Simulation summary

* MnAgZnIn (P4mm), -0.75% uniaxial strain parallel to [110]: AM05 cell volume per atom 16 A^3/atom
* stannite Cu2ZnSiTe4: PBEsol cell volume per atom 26 A^3/atom
* LaPtGe2As (I4mm): SevenNet-l3i5 (machine-learned potential) (remark: doubtful: it relaxed to a cell whose proportions differ from the given one's by over 8%) cell volume per atom 21 A^3/atom
* Ge4AsP3 (I4mm): LDA cell volume per atom 18 A^3/atom
* TaV2MoO6 (R3), at 2.5 GPa: HSE06 (remark: doubtful) cell volume per atom 11 A^3/atom
* W2Ta (Cmcm): MACE-MPA-0 (machine-learned potential) cell volume per atom 17 A^3/atom
* arsenic(III) selenide (As2Se3) (P-3m1), P = 1 GPa: r2SCAN+rVV10 cell volume per atom 23 A^3/atom [measured: As2Se3 (P21/c) at ambient pressure: volume 25.62 Å³/atom (diffraction)]
* MoMn2Al (Fm-3m): PBEsol cell volume per atom 12 A^3/atom
* scandium sesquisulfide (Sc2S3) (R-3): AM05 cell volume per atom 21 A^3/atom
* Ni2In-type barium difluoride: PET-MAD-S 1.6 (machine-learned potential) cell volume per atom 17 A^3/atom [measured: BaF2 (Fm-3m): volume 19.86 Å³/atom (diffraction)]
* LaRu2B2 (I4/mmm): PET-OMAD-S (machine-learned potential) cell volume per atom 15 A^3/atom
* Hf4CoP (I422): r2SCAN cell volume per atom 18 A^3/atom
* Be2ZnCdSe4 (Pm): r2SCAN+D3(BJ)-ATM cell volume per atom 21 A^3/atom
* BaSrAg2Ga6 (Amm2): SOGGA cell volume per atom 21 A^3/atom
* Y3Lu3Ru4In2 (I4/mmm): PET-MAD-S 1.6 (machine-learned potential) cell volume per atom 21 A^3/atom
* CdZn2Se3 (P31m): Stillinger-Weber (force field) cell volume per atom 24 A^3/atom
* In2Al3Sb5 (R-3m): PBEsol cell volume per atom 25 A^3/atom
* Ti2PtCuIn2 (P-6m2): MACE-MPA-0 (machine-learned potential) cell volume per atom 17 A^3/atom
* SrBrI (P4/nmm): r2SCAN cell volume per atom 35 A^3/atom
* Mg5SSeTe3 (R3m), +1.6% uniaxial strain parallel to [0001]: PET-MAD-S 1.6+D3(BJ) (machine-learned potential) cell volume per atom 29 A^3/atom
* Ga2AlN3 (P3m1), P = 10 GPa: PET-MAD-S 1.6 (machine-learned potential) cell volume per atom 11 A^3/atom
* NaLiCdO2 (C2/m), ε_biax = +1.5% in the (001) plane: r2SCAN cell volume per atom 13 A^3/atom
* Tl2At3 (I41/amd): LDA cell volume per atom 39 A^3/atom
* TaNi2 (Cmmm): r2SCAN cell volume per atom 13 A^3/atom [measured: TaNi2 (I4/mmm): volume 13.23 Å³/atom (diffraction)]